Simulation summary

We ran HSE06 hybrid DFT on a (100) slab of SmNi₂Ge₂ (I4/mmm) (4.1 Å slab) and found that its work function is 3.8 eV.

We ran LAK on monoclinic Al$_{8}$GaInAs$_{8}$Sb$_{2}$ (Pm) and found that its hole mass (harmonic mean over directions) is 0.280 m_e and its energy of mixing from InAl4As4Sb and GaAl4As4Sb in the R3m structure is -0.873 meV/atom.

We ran r2SCAN meta-GGA on neutral V$_\text{Sr}$ in tetragonal Bi$_{2}$ZnSr (I4/mmm) (32-site supercell, all Δμ = 0 relative to the elemental phases) (remark: doubtful) and found that its defect formation energy is 3.0 eV.

When TlSe-type In$_{0.5}$Ga$_{0.5}$Se (I4/mcm) is calculated with DFT (PBEsol), the energy of formation is -0.5 eV per atom.

When Y3ZnGa2 (P4/mmm) is calculated with SevenNet-l3i5 (machine-learned potential), the lowest optical phonon at the zone centre (negative if imaginary) is 64.75 cm⁻¹.

We ran BEEF-vdW on a (100)-oriented orthorhombic IrHfGe surface (Pnma) (6.5 Å thick layer) and found that its work function is 3.5 eV.

When neutral V$_\text{Co}$ (site 2 of 5) in orthorhombic Ni$_{5}$Co$_{7}$ (Pmm2) (36-atom host supercell, Co-rich regime) is calculated with MACE-MPA-0 (machine-learned potential), the defect formation energy is 1.7 eV.

We ran HSE06 hybrid DFT on P substituting for As (site 5 of 7) in InGa6As7 (Cm) (1 in 21) and found that its calculated widest gap near the Fermi level is 0.941 eV and its calculated gap between filled and empty levels is 0.941 eV.

When tetragonal CoMoTa$_{2}$ (P4/mmm) is calculated with r2SCAN meta-GGA, the volume is 15 Å³ per atom.

When a (11$\bar{2}$0)-oriented trigonal ordered Hf$_{0.75}$Ti$_{0.25}$P surface (P3m1) (3.6 Å thick layer) is calculated with rev-vdW-DF2, the work function is 5.0 eV.

We ran HSE12s on a neutral Zr-on-Mo antisite in Zr4MoIn3 (P4/mmm) (32-atom cell) and found that its density of states within about 0.4 eV of the Fermi level is 0.564 states/eV per atom.

When Hf$_\text{Ta}$ (site 2 of 2) in hexagonal Ta$_{4}$SrO$_{11}$ (P6$_{3}$22) (1 out of 8) is calculated with DFT (PBEsol) (remark: doubtful: the moment doesn't fit the electron count, so bands are partly filled on this k-mesh), the net spin moment of the cell is 0.799 μB and the largest spin moment on one atom is 0.090 μB.

When a (11$\bar{2}$0)-oriented rhombohedral AlRbSbH surface (R3m) (8.7 Å thick layer) is calculated with DFT-LDA, the ionization potential is 3.9 eV.

We ran DFT-LDA on neutral Al$_\text{As}$ (site 3 of 6) in rhombohedral Al$_{3}$In$_{4}$PAs$_{6}$ (R3m) (42 atoms per supercell) (remark: doubtful: the moment doesn't fit the electron count, so bands are partly filled on this k-mesh) and found that its net spin moment of the cell is 0.549 μB and its largest spin moment on one atom is 0.146 μB.

When the (010) facet of lithium azide (LiN$_{3}$) (9.9 Å thick layer) is calculated with r2SCAN meta-GGA, the surface energy is 0.2 J/m².

When a (110) film of Pd2AgGa (about 8 Å thick, with Li for the outermost Ag) is calculated with HSE06 hybrid DFT (remark: doubtful), the density of states within about 0.2 eV of the Fermi level is 0.220 states/eV per atom.

When neutral Cu$_\text{i}$ in antiperovskite Na$_{3}$TeH (40 atoms per supercell) is calculated with HSE06 hybrid DFT, the calculated widest gap near the Fermi level is 2.785 eV and the calculated gap between filled and empty levels is 0.000 eV.

We ran r2SCAN meta-GGA on a (100)-oriented orthorhombic Mo$_{6}$Ti surface (Fmmm) (6.3 Å thick layer) and found that its mean distance to the nearest neighbour is 2.542 Å, its distance between the film's outermost nuclei is 5.037 Å and its shortest distance between two atoms is 2.459 Å.

When an ultrathin sheet of monoclinic Sn$_{2}$Ti$_{2}$TaSe$_{10}$ (C2/m) (layer count 1) is calculated with HSE06+D3(BJ), the calculated band gap is 0.0 eV.

When a (0001)-oriented trigonal Pu$_{2}$O$_{3}$ surface (P$\bar{3}$m1) (11.7 Å thick layer) is calculated with DFT (PBEsol), the largest spin moment on one atom is 4.223 μB.

We ran vdW-DF3-opt1 on orthorhombic Ru$_{3}$Ni$_{5}$ (Amm2) and found that its calculated band gap is 0.0 eV.

We ran r2SCAN meta-GGA on Pt$_\text{Au}$ in A15 AuV$_{3}$ (1 out of 8) and found that its spin polarisation near the Fermi level is 20.10 % and its largest spin moment on one atom is 0.632 μB.

When orthorhombic Rh$_{4}$CoRuMoTa (Amm2) is calculated with MACE-MPA-0 (machine-learned potential), the shear modulus (Hill average) is 131.4 GPa, the Young's modulus (Hill average) is 342.0 GPa, the highest zone-centre vibration of the computed cell is 235.1 cm⁻¹, the energy of mixing from TaMoRuCo5 and TaMoRuRh5 in the Amm2 structure is 6.169 meV/atom, the Poisson's ratio (Hill average) is 0.302 and the longitudinal speed of sound in a polycrystal is 6.105 km/s.

We ran r2SCAN meta-GGA on a neutral Hf vacancy (next to 5 S and 1 Se) in a sheet of Hf3S3Se2Te (27-atom cell, from the pure elements) and found that its defect formation energy is 6.9 eV.

Experimentally, KTcO4 (I41/a) has a = 5.63, c = 12.867 Å (scheelite). We ran r2SCAN meta-GGA on scheelite-type KTcO4 (I41/a) and found that its lattice constant a is 5.648 Å, its lattice constant c is 12.58 Å, its density is 3.326 g/cm³, its mean distance to the nearest neighbour is 1.889 Å and its shortest distance between two atoms is 1.712 Å.

Experiment gives bulk Ba2ThCu2S5 (C2/m) a band gap of 1.86 eV (single crystal, single-crystal optical measurement). We ran HSE06 hybrid DFT on a (010) slab of Ba₂ThCu₂S₅ (C2/m) (4.1 Å slab) and found that its calculated band gap is 2.8 eV.

When neutral F$_\text{i}$ in tetragonal Zn$_{2}$Hg$_{2}$Se$_{3}$Te (P$\bar{4}$m2) (32 atoms per supercell) is calculated with DFT (PBEsol) (remark: doubtful), the net spin moment of the cell is 0.142 μB and the largest spin moment on one atom is 0.064 μB.

When trigonal RhBaO$_{6}$I (P312) is calculated with DFT (PBEsol), the lowest optical phonon at the zone centre (negative if imaginary) is 92.28 cm⁻¹, the mean electronic relative permittivity is 5.642 and the long-wavelength refractive index (mean over directions) is 2.375.

We ran DFT (PBEsol) on a (110)-oriented monoclinic Sn$_{3}$RhCa$_{3}$ surface (C2/m) (8.4 Å thick layer) and found that its work function is 2.6 eV.

Experiment gives PbSbO2Cl (Cmcm) a volume of 18.69 Å³/atom (diffraction). When PbSbO2Cl (Cmcm) is calculated with r2SCAN meta-GGA, the volume is 19 Å³ per atom.

We ran TASK on a (110)-oriented monoclinic BiSnIn$_{3}$ surface (C2/m) (8.3 Å thick layer) and found that its density of states within about 0.2 eV of the Fermi level is 0.290 states/eV per atom.

We ran PET-OMAD-S (machine-learned potential) on rhombohedral Mo$_{3}$V$_{3}$Sb$_{2}$ (R32) and found that its bulk modulus is 204 GPa.